When scheelite-type lutetium vanadate is calculated with DD-r2SCANH, the theoretical max. energy gap near E_F is 4.769 eV and the theoretical energy gap between occupied and unoccupied states is 4.769 eV. Measurements on LuVO4 (I41/amd) find a band gap of 3.87 eV (luminescence excitation spectra).

We ran hybrid DFT (HSE06) on a substitutional tin impurity at the indium site (next to 2 As and 2 P) in As5 Ga3 In3 P1 (Pm) (1-in-6 replacement) and found that its theoretical max. energy gap near E_F is 0.473 eV and its theoretical energy gap between occupied and unoccupied states is 0.000 eV.

We ran SOGGA on chalcopyrite ZnSiAs2 (I-42d) and found that its theoretical max. energy gap near E_F is 0.987 eV and its theoretical energy gap between occupied and unoccupied states is 0.987 eV. Measurements on it find a band gap of 1.7 eV.

We ran r2SCAN+rVV10 on a neutral S-on-Mo antisite in W3MoS8 (P-6m2) (48-atom cell) and found that its theoretical max. energy gap near E_F is 0.450 eV and its theoretical energy gap between occupied and unoccupied states is 0.082 eV. In experiments on Mo0.25W0.75S2 (alloy, P63/mmc), the optical gap is 1.9 eV (1 layer, reflectance contrast at room temperature).

When a substitutional europium impurity at the gadolinium site in zircon gadolinium orthovanadate (1-in-6 replacement) is calculated with hybrid DFT (HSE06) (remark: doubtful), the theoretical max. energy gap near E_F is 2.770 eV.

When neutral oxygen at an interstitial site in As5 In6 P1 (R3) (calculated in a cell of 24 atoms) is calculated with DFT (r2SCAN), the theoretical max. energy gap near E_F is 0.325 eV and the theoretical energy gap between occupied and unoccupied states is 0.325 eV.

When a neutral vacancy on the arsenic sublattice (next to 2 Al and 2 In) in ordered In0.75Al0.25As (Amm2) (calculated in a cell of 32 atoms) is calculated with DD-PBE0, the theoretical max. energy gap near E_F is 0.319 eV, the cell spin magnetic moment is 0.999 μ_B and the maximum local spin moment is 0.074 μ_B.

When Ca2 S4 Sn1 (Ama2) is calculated with DSH, the theoretical max. energy gap near E_F is 4.269 eV and the theoretical energy gap between occupied and unoccupied states is 4.269 eV. Experimentally, Ca2 S4 Sn1 (orthorhombic) has a band gap of 2.32 eV.